Computed values

| Formula | Symmetry | Case | Method | Remark | Result | experiment |
|---|---|---|---|---|---|---|
| Rb2AgNbO4 (rubidium silver niobium oxide) | I-42m, No. 121 | - | DFT (PBEsol) | - | energy of formation -1.8 eV per atom | - |
| Ti6Al2C (titanium aluminum carbide) | P4/mmm, No. 123 | - | HISS | - | volume 15 Å³ per atom | - |
| TiMnRhGe (titanium manganese rhodium germanide) | F-43m, No. 216 | - | DFT-LDA | - | volume 13 Å³ per atom | - |
| wurtzite carborundum | - | +1.6% (11-20) biaxial strain | Tersoff (force field) | - | volume 10 Å³ per atom | unstrained SiC (P63mc): volume 10.34 Å³/atom (diffraction) |
| Ca-Pd-Ag-Zn compound CaPdAgZn | R3m, No. 160 | - | WC | - | density of states within about 0.2 eV of the Fermi level 0.389 states/eV per atom; mean Fermi velocity 8.192 10⁵ m/s | - |
| aluminium tetraoxycarbide | Cmc21, No. 36 | +1% (001) biaxial strain | DFT (PBEsol) | - | volume 13 Å³ per atom | unstrained Al4CO4 (Cmc21): volume 12.46 Å³/atom (diffraction) |
| chalcopyrite cadmium germanium diphosphide | - | -1% (110) biaxial strain | HSE06 hybrid DFT | - | lowest optical phonon at the zone centre (negative if imaginary) 65.59 cm⁻¹ | - |
| Rb2LiScCl6 (rubidium lithium scandium chloride) | Fm-3m, No. 225 | - | DFT (PBEsol) | - | volume 25 Å³ per atom | - |
| WMoPt2 | I4/mmm | on the lattice of WMoRh2 | r2SCAN meta-GGA | - | resistivity from phonons at 300 K (in the basal plane) 28.73 μΩ cm; resistivity from phonons at 300 K (along c) 21.89 μΩ cm; electron-phonon coupling constant λ 0.597; electrons' mean free path at 300 K 4.483 nm | - |
| Heusler YPd2Sn | - | under 5 GPa | r2SCAN meta-GGA | - | volume 19 Å³ per atom | YPd2Sn (Fm-3m) at ambient pressure: volume 18.81 Å³/atom (diffraction) |
| lead aluminate | P6322, No. 182 | - | r2SCAN meta-GGA | doubtful | hole mass (harmonic mean over directions) 3.758 m_e | - |
| MgTiAuZn | F-43m | - | r2SCAN meta-GGA | - | energy of formation -0.3 eV per atom | - |
| Sr-Pt-Zn-Ga compound SrPtZn2Ga | Imm2, No. 44 | - | r2SCAN+SOC | - | energy of formation -0.6 eV per atom | - |
| ordered Cs0.5Rb0.5HI2 | I422, No. 97 | - | HSE06 hybrid DFT | without LO-TO splitting | top optical phonon 682 cm⁻¹ | - |
| Ti4ZnC2P | P-6m2, No. 187 | - | DFT (PBEsol) | - | elastic constant C33 260.4 GPa; elastic constant C44 68.48 GPa; Poisson's ratio (Hill average) 0.283; longitudinal speed of sound in a polycrystal 7.099 km/s; transverse speed of sound in a polycrystal 3.904 km/s; elastic Debye temperature 553.2 K | - |
| strontium magnesium tungstate | P-1, No. 2 | - | r2SCAN meta-GGA | without LO-TO splitting | top optical phonon 853 cm⁻¹ | Sr2MgWO6 (I4/m): highest zone-centre phonon 857 cm⁻¹ (powder, Raman) |